Computed values

## C15 ZrZn$_2$ in Fd$\bar{3}$m, no. 227
PBE0 results
total magnetic moment per atom: 0.32 μB per atom
experimental value: saturation moment per atom = 0.0567 μB

## CdI2-type VCl$_2$ in P$\bar{3}$m1, no. 164
revPBE+D3 results
remark: in its own antiferromagnetic order
total magnetic moment per atom: 0.00 μB per atom

## cubanite (CuFe$_2$S$_3$) in Pnma, no. 62
MS2 results
cell volume per atom: 18.2 Å³ per atom
experimental value: volume = 18.68 Å³/atom (diffraction)

## Y$_2$Fe$_{14}$B in P4$_2$/mnm, no. 136
revPBE+D3 results
total magnetic moment per atom: 1.77 μB per atom
experimental value: saturation moment per atom = 1.79 μB

## Ta2AlC MAX phase in P63/mmc
MS2 results
G (polycrystalline average): 132 GPa
aggregate Young's modulus: 328 GPa
ν$_{iso}$: 0.237
c$_{11}$: 361 GPa
c$_{12}$: 124 GPa
c$_{13}$: 138 GPa
experimental value: shear modulus = 121 GPa (polycrystal, experiment), Young's modulus = 292 GPa (211 MAX phase), Poisson's ratio = 0.2 (211 MAX phase)

## phenacite-type Li$_2$MoO$_4$
vdW-DF3-opt2 results
lattice parameter along the a axis: 14.334 Å
lattice parameter c: 9.567 Å
experimental value: a = 14.318, c = 9.576 Å (150 K, diffraction)

## α-Dy
r2SCAN+D3 results
cell volume per atom: 31.5 Å³ per atom
experimental value: volume = 31.53 Å³/atom (49 K, diffraction)

## rock-salt ZrN
rev-vdW-DF2 results
bulk modulus B: 260 GPa
experimental value: bulk modulus = 248 GPa

## LiBO$_2$ in P2$_1$/c, no. 14
MACE-MPA-0 (a learned potential that was trained on PBE), at its own relaxed structure and not DFT's results
cell volume per atom: 10.1 Å³ per atom
experimental value: volume = 9.26 Å³/atom (diffraction)

## hexagonal MnPtGa in P63/mmc
PBE0 results
lattice parameter along the a axis: 4.366 Å
lattice parameter c: 5.632 Å
experimental value: a = 4.331, c = 5.574 Å (300 K, neutron powder diffraction)

## Er$_2$CdS$_4$ in Fd$\bar{3}$m, no. 227, at the r2SCAN geometry
DFT-HSE06 results
remark: 4f levels left out
calculated energy gap: 2.08 eV
experimental value: band gap = 1.8 eV (spinel)

## K$_3$NaSn$_3$Se$_8$ in P4/nbm, no. 125
DFT (LDA) results
formation enthalpy: -0.76 eV atom⁻¹